First-principles data

Formula; Symmetry; Case; Functional; Remark; Result; measured
Cr1 Mn2 O6 Sb1; P2_1/c, monoclinic; neutral missing Sb atom (VSb), 40-atom host supercell; SOGGA11; not the ground state; "total spin moment per cell 47 μB; maximum local spin moment 4.443 μB"; -
intermetallic Ba4Sr3Ca2; C2/m, monoclinic; (100) face, d_slab = 9.0 Å; HSE06 hybrid DFT; -; electronic DOS in a window of about ±0.2 eV centered on the Fermi energy 1.668 states/eV per atom; -
half-Heusler GdNiBi; -; neutral interstitial O (O_i), 24-atom host supercell; r2SCAN meta-GGA; -; "total spin moment per cell 56 μB; maximum local spin moment 6.840 μB"; -
ScSeS; P-1; (100) surface, 11.2 Å film; HSE06 hybrid DFT; -; ionization potential (IP) 5.05 eV; -
Al6PAs5; C2; (100) surface, 6.0 Å film; r2SCAN+D3(BJ); -; calculated min. direct gap 0.742 eV; -
MnGaGe; P4/nmm; Re substituting for Ga, 1 in 8; MACE-MPA-0 (machine-learned potential); -; substitution energy E_sub 0.99 eV; -
RbSnInCl6 (rubidium tin indium chloride); P312, trigonal; (11-20) face, d_slab = 3.5 Å; HSE06 hybrid DFT; -; calculated VBM–CBM gap 3.97 eV; -
Al1 As1 Ga1 N1; Pmn2_1, orthorhombic; (100) face, d_slab = 5.2 Å; DFT (PBEsol); -; ionization potential (IP) 5.10 eV; -
SrMg2As2 (strontium magnesium arsenide); P-3m1, trigonal; (11-20) face, d_slab = 8.8 Å; HISS; -; electron affinity (EA) 2.67 eV; -
intermetallic Pd3NiZn2; Cmmm, orthorhombic; (010) face, d_slab = 12.7 Å; HSE06 hybrid DFT; -; "electronic DOS in a window of about ±0.2 eV centered on the Fermi energy 0.258 states/eV per atom; DOS spin polarization near E_F 2.03 %; maximum local spin moment 1.044 μB"; -
delafossite ScCuO2; R-3m, rhombohedral; In substitutional on Sc (InSc), x_In = 14.3%; DFT (PBEsol); -; "calculated maximum gap around the Fermi energy 2.189 eV; calculated HOMO-LUMO gap 2.189 eV"; undoped ScCuO2 (3-layer polytype, R-3m): optical gap 3.88 eV (powder, UV-vis absorption spectra)
intermetallic CuIn4; C2/m, monoclinic; neutral interstitial N (N_i), 30-atom host supercell; HSE12s; -; electronic DOS in a window of about ±0.4 eV centered on the Fermi energy 0.337 states/eV per atom; -